A neutral Ca monovacancy in CaGe3S4 (space group Pm) (32-atom cell, from the pure elements) was studied in rVV10, where its formation energy equals 5.20 eV. Within DFT-r2SCAN, MgTa2O6 (space group C2/m) is found to have a volume of 12.4 Å³/atom. Experiment gives MgTa2O6 (P42/mnm) a volume of 11.38 Å³/atom (diffraction). Within PBEsol+DMFT, a Hg-for-Al substitution (site 2 of 2) in D022 VAl3 (1 in 27) is found to have a largest lasting moment of a d shell in the paramagnet of 0.265 μB and a largest instantaneous moment of a d shell of 1.880 μB. ZnSiO3 (space group Ibam) was studied in DFT-HSE06 (remark: doubtful: the cells may differ in a second way, such as a distortion that only some of them made, so their differences needn't come from the stated change), where its theoretical band gap equals 5.40 eV.